Simulation summary

| Formula | Symmetry | Case | Method | Calculated bandgap energy [eV] | measured |
|---|---|---|---|---|---|
| cubic Ba2TiPbO6 | Fm-3m | - | LAK | 1.57 | - |
| orthorhombic Pt2NiAg2Cu7 | Pmm2 | (001) biaxial strain, ε = +2% | RPBE | 0.00 | - |
| triclinic CuMnO2 | P-1 | 3 GPa | r2SCANh | 1.70 | - |
| 4H-silicon carbide | - | initially P63mc, polymorph 1 | DFT-PBEsol | 2.11 | band gap 3.2 eV (4H, indirect) |
| hexagonal α-aluminum sulfide | - | - | HSE06@PBE | 4.11 | band gap 4.1 eV |
| monoclinic ordered Ge1.5Si1.5N4 | Pm | 2 GPa | PBE0 | 5.67 | - |
| t-selenium | - | (0001) biaxial strain, ε = -0.8% | HSE06@PBE | 0.92 | unstrained Se (P3121): band gap 1.85 eV |
| orthorhombic ordered In0.25Ga0.75P0.5As0.5 | Pmm2 | - | BLYP | 0.66 | - |
| orthorhombic HfSn2GeO8 | Pmmm | (100) biaxial strain, ε = -1.6% | PBE0@PBE | 3.92 | - |
| Hf2ZrTiO8 | I-42m | - | rSCAN | 3.81 | - |
| monoclinic ordered Sn0.5Ge0.5Sb2S4 | Cm | - | DFT (LDA) | 0.38 | - |
| alpha-aluminum hydride | - | - | HSE06@PBE | 3.25 | optical gap 3.72 eV (powder, UV-vis diffuse reflectance absorption edge) |
| ScZrTaV | Pmm2 | - | revPBE | 0.00 | - |
| cubic barium fluoride | - | - | DFT-PBE | 6.73 | band gap 10.5 eV |
| AgAl | P-6m2 | -2% biaxial strain in the (0001) plane | DFT-PBEsol | 0.00 | - |
| orthorhombic LiSi2N3 | Cmc2_1 | under +1.12% shear between [100] and [001] | HSE06@PBE | 6.54 | unstrained LiSi2N3 (Cmc21): optical gap 6.4 eV (the energy of exciton creation, at an unstated temperature, by diffuse reflectance) |
| trigonal RuCoNiAl6 | P-3m1 | P-3m1 site ordering, fraction of unlike pairs = 0% | DFT-PBEsol | 0.00 | - |
| hexagonal NaSb | P6_3/mmc | B4-type starting model | DFT-PBEsol | 0.00 | NaSb (P21/c): band gap 0.82 eV |
| cubic sodium niobate | Pm-3m | - | HSEsol | 2.82 | band gap 3.29 eV (cubic perovskite) |
| orthorhombic ordered In0.75Al0.25P0.5As0.5 | Pmm2 | - | GLLB-SC | 1.04 | - |
| monoclinic GaAlO3 | Cm | [001] axis strained uniaxially by +2% | WC | 3.04 | GaAlO3 (alloy, R-3c): band gap 6.45 eV (film, XPS energy-loss onset) |
| zinc aluminate spinel | Fd-3m | (001) biaxial strain, ε = +2.4% | DFT (r2SCAN) | 4.59 | - |
| hexagonal scandium oxysulfide | P6_3/mmc | [1-100] axis strained uniaxially by +0.5% | rSCAN | 2.38 | - |
| monoclinic ZrPtS4 | P2/m | - | TASK | 0.97 | - |